MgPb4SSe4 in I4/m, at 1.5 GPa / BEEF-vdW / mean atomic volume: 27.7 Å³ per atom
CuAlS2 (copper aluminum sulfide) in P63/mmc / MACE-MPA-0 (machine-learned potential) / mean atomic volume: 18.7 Å³ per atom; vs lab value: CuAlS2 (I-42d): volume 18.57 Å³/atom (diffraction)